Computed values

CaPdGa6 (space group P4/mmm) / MACE-MPA-0 (machine-learned potential) / enthalpy of formation: -0.43 eV per atom
W₂C (ditungsten carbide) (space group No. 58) / DFT (PBEsol) / volume: 12.3 Å3/atom
Zr2Ga (space group I4/mmm) / rSCAN (remark: doubtful: it includes the strain energy of another functional's geometry) / enthalpy of formation: -0.40 eV per atom [observed: Zr2Ga (I4/mcm): formation enthalpy -160.2 kJ/mol (powder, high-temperature direct synthesis calorimetry)]
ZnO (zinc oxide) (space group No. 108), -1.5% (110) biaxial strain / r2SCAN meta-GGA / E_strain: 4.521 meV atom⁻¹ / mean in-plane stress (negative in compression): -3.598 GPa
CdSr₂BaTe₄ (space group No. 10) / r2SCAN meta-GGA / enthalpy of formation: -1.57 eV per atom
Zn₂Cd₂MgPbSe₆ (space group No. 8) / PET-OMat-S (machine-learned potential) / bulk modulus: 36 GPa
perovskite potassium zinc fluoride (space group No. 221), (001) plane strained biaxially by +3%, remaining dimensions unchanged / evGW0@PBEsol / theoretical energy gap: 8.05 eV
Ca2ScO3 (space group Immm) / MACE-MPA-0 (machine-learned potential) / enthalpy of formation: -2.99 eV per atom
AlGa₃PAs₃ (space group No. 160), +2.4% (11-20) biaxial strain / r2SCAN+rVV10 / volume: 22.7 Å3/atom
TiHfSe₂Te₂ (space group No. 164), +1% uniaxial deformation along [11-20] / rVV10 / lowest Γ-point phonon frequency excluding acoustic modes (imaginary reported as negative): 26.42 1/cm
wolframite-type scandium tantalate (space group No. 13), +2% [100] uniaxial strain, lateral dimensions fixed / DFT (PBEsol) / theoretical energy gap: 4.03 eV
Ni3Ag2Bi (space group P-6m2) / HSE06 hybrid DFT / enthalpy of formation: 0.27 eV per atom